First-principles data

- δ-TaN (Fm-3m, no. 225): PBE near-Fermi-level density of states (DOS, window half-width ≈ 0.2 eV) 0.383 states/eV per atom, total-energy difference E − E_P-62m 334.5 meV per atom
- MoO₃, nanosheet, biaxial strain ε_∥ = -0.8%: TPSS electron affinity (EA) 6.67 eV
- wurtzite MgTe: GW (G₀W₀@PBE) theoretical minimum direct energy gap 3.689 eV [lab value: band gap 3.49 eV (β, wurtzite, direct)]
- beta-MgCl₂: PBE+D3(BJ) (remark: without LO-TO splitting) highest-frequency Γ mode without LO–TO splitting 347 cm-1
- Ge2SiC (P3m1), +3% biaxial strain in the (0001) plane, other dimensions held: PET-MAD-S 1.6 (machine-learned potential) strain energy per atom 20.02 meV per atom, mean in-plane stress σ_∥ (positive = tensile) 6.068 GPa
- trigonal Sc₂Y₂La₂O₉ (P3m1, no. 156): MACE-MPA-0 (machine-learned potential) (remark: without LO-TO splitting) highest-frequency Γ mode without LO–TO splitting 607 cm-1
- orthorhombic FeCo (Imma, no. 74), (001) biaxial strain, ε = -0.8%: EAM (force field) strain energy per atom 1.679 meV per atom, mean in-plane stress σ_∥ (positive = tensile) -3.019 GPa
- hexagonal Sn₂Fe₃Ti₃ (P-6m2, no. 187): MACE-MPA-0 (machine-learned potential) G_Hill 24.71 GPa, polycrystalline Young's modulus (Hill) 68.01 GPa, elastic stiffness c11 136.7 GPa, elastic stiffness c12 64.53 GPa, elastic stiffness c13 66.76 GPa, elastic stiffness c33 153.9 GPa
- hexagonal TiLa₄CAs₄ (P-6m2, no. 187): PET-OMat-S (machine-learned potential) lowest zone-centre optic mode frequency (negative when imaginary) -199.3 cm-1
- trigonal ZnPb₂S₃ (P-3m1, no. 164): LDA volume per atom 21.8 Å³/atom
- cubic TiS (Fm-3m, no. 225): PBEsol volume per atom 14.7 Å³/atom [lab value: TiS (R-3m): volume 14.86 Å³/atom (diffraction)]
- ZrTaN2 (P-3m1): PBEsol (remark: without LO-TO splitting) highest-frequency Γ mode without LO–TO splitting 514 cm-1
- L12 MnPt₃: PBEsol theoretical energy gap 0.00 eV
- orthorhombic ScB₇N₈ (Cmm2, no. 35): PBE+D3(BJ) hole eff. mass (directional harmonic avg.) 1.957 mₑ
- trigonal WTiHfN₃ (P3m1, no. 156): LDA near-Fermi-level density of states (DOS, window half-width ≈ 0.2 eV) 0.437 states/eV per atom
- La2Ag2Ti3O10 (I4/mmm): LDA volume per atom 11.8 Å³/atom [lab value: volume 12.43 Å³/atom (diffraction)]
- GdCr6Ge6 (P6/mmm): PBE+U unit-cell parameter a 5.123 angstrom, cell parameter along the c axis 8.326 angstrom [lab value: a = 5.18, c = 8.29 Å (polycrystal, powder X-ray diffraction)]
- trigonal TiS₂ (P-3m1, no. 164), (0001) biaxial strain, ε_∥ = +3%, ε_⊥ = 0: LDA (remark: without LO-TO splitting) highest-frequency Γ mode without LO–TO splitting 356 cm-1
- rhombohedral ZrCoO₃ (R3c, no. 161): PBE (remark: doubtful) theoretical energy gap 0.40 eV
- TiMo (Cmmm): PET-OMat-S (machine-learned potential) lowest zone-centre optic mode frequency (negative when imaginary) 176.0 cm-1
- tetragonal In₄CuAg (I422, no. 97): r2SCAN unit-cell parameter a 6.834 angstrom, cell parameter along the c axis 5.380 angstrom, volumetric mass density 8.335 g/cm^3, average nearest-neighbor distance 2.833 angstrom, minimum distance from Cu to its nearest neighbors 2.690 angstrom, longest Cu–neighbour distance in the first coordination sphere 2.905 angstrom
- trigonal Sn₃Si₅ (P3m1, no. 156): PET-OMat-S (machine-learned potential) incompressibility 57 GPa
- trigonal PtTeSe (P3m1, no. 156): PBE+D3(BJ) near-Fermi-level density of states (DOS, window half-width ≈ 0.2 eV) 0.343 states/eV per atom, average band velocity magnitude at E_F 5.439 10⁵ m/s
- Mg2CaHgO4 (R3m): HSE06+D3(BJ) theoretical energy gap 2.39 eV
- orthorhombic VIr₂RuO₈ (Cmm2, no. 35): PET-OMat-S (machine-learned potential) G_Hill 100.4 GPa, polycrystalline Young's modulus (Hill) 263.3 GPa, ν_VRH 0.311, isotropic aggregate V_P 6.549 km s⁻¹, v_t (polycrystal) 3.428 km s⁻¹, Debye temperature from elastic constants 517.1 K
- Sr2ZrTiO6 (Amm2): PBEsol unit-cell parameter a 7.941 angstrom, lattice parameter b 5.730 angstrom, cell parameter along the c axis 5.791 angstrom, volumetric mass density 5.171 g/cm^3, average nearest-neighbor distance 2.063 angstrom
- trigonal Ge₂As₂O₅ (P-3m1, no. 164): LDA near-Fermi-level density of states (DOS, window half-width ≈ 0.2 eV) 0.059 states/eV per atom
- hexagonal CrMg₂B₆ (P6/mmm, no. 191): PBE net magnetization 0.16 Bohr magnetons per atom
- tetragonal AgNaO (P-42m, no. 111): PBE lowest zone-centre optic mode frequency (negative when imaginary) 23.10 cm-1
- trigonal AlGaInAs₃ (P3m1, no. 156), uniaxial [11-20] strain of +0.75%: GFN1-xTB (tight binding) volume per atom 23.9 Å³/atom
- rhombohedral Ti₂CaPbO₆ (R3m, no. 160), (0001) biaxial strain, ε_∥ = -3%, ε_⊥ = 0: PET-MAD-S 1.6 (machine-learned potential) strain energy per atom 27.40 meV per atom, mean in-plane stress σ_∥ (positive = tensile) -13.24 GPa
- ReMoSe₄, nanosheet, lattice fixed to that of MoReS₄: LDA average nearest-neighbor distance 2.488 angstrom, vertical height h between the lowest and highest atoms 3.668 angstrom, avg. NN distance at the Se site (3 neighbors) 2.503 angstrom